At the r2SCAN+rVV10 level, the (101̄7) face of rhombohedral NaNdSe₂ (R3̄m, No. 166) shows a surface energy of 0.6 J/m2.
At the HSE06 level, tetragonal TmVO₄ (I4₁/a, No. 88) (remark: 4f levels left out) shows a computed band gap of 4.2 eV. Measurements on TmVO4 (I41/amd) find a band gap of 3.7 eV (optical measurement).
At the HSE06 level, orthorhombic Mg₃WN₄ (Pmn2₁, No. 31) shows a volume of 13 Å³/atom.
At the r2SCAN level, interstitial H in Sc6Cu23 (Fm-3m) shows a binding energy of one added H atom of 0.73 eV, a volume that one added H atom takes up of -1.7 Å³ and a change of the cell's net moment with one H atom added of 0.00 μB.
According to HSE06, MgBe2Te3 (Cmc21) has a computed least direct gap of 3.35 eV.
At the r2SCAN level, the (021) face of monoclinic Pd₂GaSi (P2₁, No. 4) shows a surface energy of 1.0 J/m2.
According to r2SCAN+rVV10, monoclinic Th(CO₃)(OH)₂ (P2₁, No. 4) has a computed band gap of 5.0 eV.
At the r2SCAN level, trigonal Ti₃O (P3̄1c, No. 163) shows a volume of 14 Å³/atom. Measurements on it find a volume of 13.72 Å³/atom (diffraction).
According to r2SCAN+rVV10, hexagonal InMo₃S₃ (P6₃/m, No. 176) has a mean surface energy of the equilibrium shape of 0.40 J/m², a flatness of the equilibrium shape of 1, an elongation of the equilibrium shape of 4.62, a sphericity of the equilibrium shape of 0.73 and a formation energy of a 5 nm particle of -0.521 eV per atom.
At the r2SCAN level, hexagonal Cd₂Ti₄N₃ (P6̄m2, No. 187) shows a shear modulus of 96 GPa and a Young's modulus of 240 GPa.
At the the study of doping limits (r2SCAN+rVV10, against HSE06's band edges) level, In2Ga3AlAs6 (P1) shows a n-type doping limit below the conduction-band bottom of -0.50 eV and a p-type doping limit above the valence-band top of -0.55 eV.
According to r2SCAN, triclinic BaIrO₄ (P1̄, No. 2) has a density of 6.62 g/cm³, an energy above competing phases of 71 meV/atom and a cohesive energy of 5.00 eV/atom.
According to r2SCAN, cubic Ba₄RuZn (F4̄3m, No. 216) (spin-unpolarized) has a formation energy of 0.1 eV/atom.
At the r2SCAN+rVV10 level, orthorhombic CsYMgTe₃ (Cmcm, No. 63) shows a density of 4.69 g/cm³, an energy above competing phases of -10 meV/atom and a cohesive energy of 3.88 eV/atom.
At the DD-RSH-CAM with spin-orbit coupling level, LaBiAl2O6 (Cmc21) shows a computed excess of the least direct gap over the band gap by DD-RSH-CAM of 0.11 eV.
At the r2SCAN level, a neutral S vacancy in Li3SiS (R-3m) (S-rich) shows a formation energy of 5.1 eV.